DFT results

At the r2SCAN level, cubic KBH4 (space group F-43m) (-2% uniaxial strain along [110]) shows a directionally averaged hole effective mass (harmonic mean) of 1.536 m_e, an E_strained − E_unstrained of 0.445 meV/atom and a σ (uniaxial, tension positive) of -0.499 GPa. At the PET-OMat-S (machine-learned potential) level, Li3LaBi2 (space group P-3m1, No. 164) ((0001) biaxial strain, ε_∥ = +2%, ε_⊥ = 0) (remark: without LO-TO splitting) shows a maximum zone-center phonon frequency (no LO-TO splitting) of 314 cm⁻¹. According to HSE06@PBE, InSbCl3I3 (space group P3) has a calculated electronic band gap of 2.8 eV. According to PW91, FeCoPdNi (space group Pmmm, No. 47) has a total magnetic moment per atom of 1.4 Bohr magnetons per atom. In experiments on Fe0.25Co0.25Ni0.25Pd0.25 (alloy, Fm-3m), the saturation moment per atom is 1.478 μB (magnetization isotherm at 50 K). According to PBE+D3(BJ), Cu3Au-type Ag3Au has an electronic density of states near the Fermi level (within about 0.2 eV) of 0.258 states/eV per atom. According to PBEsol, Mo2TiN3 (space group P-6m2, No. 187) has a volume per atom of 10 Å³ per atom. At the PBE level, GeSiCSn (space group P3m1, No. 156) (under biaxial strain of +0.8% in the (0001) plane) shows a strain along the (0001) plane normal of -0.243 %. According to PBEsol, a sheet of In3GaSe3S (-2.4% biaxial strain in its plane) (remark: doubtful) has an IP of 6.0 eV.